Computed values

## trigonal PtAgBi2 (space group P-3m1, no. 164)
r2SCAN+rVV10 results
shear modulus: 24 GPa
Young's modulus: 65 GPa

## cubic Cu64S (space group Fm-3m, no. 225), no spin
r2SCAN results
density: 8.99 g/cm³
cohesive energy: 3.84 eV/atom
states at Fermi level: 0.278 per eV per atom

## monoclinic Sm2W3Si4 (space group P2_1/c, no. 14)
r2SCAN results
volume: 17.1 Å³/atom

## monoclinic Zn8PdSc15O32 (space group C2/m, no. 12)
HSE06 results
remark: the magnetic order is undecided
net moment: 0.02 μB/atom

## monoclinic K2Cu2HfSe4(20-1) surface (space group C2/m, no. 12)
r2SCAN results
surface energy: 0.29 J/m2

## B20 CoSi (space group P2_13, no. 198)
r2SCAN+rVV10 results
bulk modulus: 251 GPa
expt.: bulk modulus = 207 GPa

## rhombohedral AgTi2(PO4)3 (space group R-3c, no. 167)
derived from HSE06, and from the study of self-trapping (r2SCAN, with the carrier's self-interaction removed), with any spin-orbit correction results
theoretical band gap, with any spin-orbit shift, less the depth of the self-trapped hole's level: 1.81 eV

## IrAsSe (space group P213)
r2SCAN results
energy of formation: -0.61 eV/atom